Pb3Sn2Se2Te3 [C2]
functional: PBEsol
mean atomic volume: 30.5 Å³/atom

CdAlGaSe4 [C2]
functional: r2SCAN
mean atomic volume: 26.0 Å³/atom

LaYAl2O6 [I-42m]
functional: MACE-MPA-0+D3(BJ) (machine-learned potential)
mean atomic volume: 10.6 Å³/atom

Ga2Al2AsP3 [Fmm2]
functional: PET-OMat-S (machine-learned potential)
mean atomic volume: 21.5 Å³/atom

LaScNb2O8 [Cm]
functional: SevenNet-l3i5 (machine-learned potential)
mean atomic volume: 14.1 Å³/atom

Li4Ta3NbO12 [R3]
functional: PBEsol
mean atomic volume: 10.5 Å³/atom

PtNiSi2 [Pmn21]
functional: PBE
mean atomic volume: 13.9 Å³/atom

Bi4S5Te [C2/m]
functional: PBE+D3
mean atomic volume: 27.6 Å³/atom

Ti2TaHfSi4 [Pmmm]
functional: PET-OMat-S (machine-learned potential)
mean atomic volume: 15.8 Å³/atom

WMoSe4 [P-6m2]
functional: MACE-MPA-0+D3(BJ) (machine-learned potential)
mean atomic volume: 20.5 Å³/atom

NiAs-type AuSn
functional: PBEsol
mean atomic volume: 22.6 Å³/atom
observed: volume = 22.35 Å³/atom (diffraction)

InAl2GaAs2Sb2 [Pm]
functional: LDA
mean atomic volume: 26.4 Å³/atom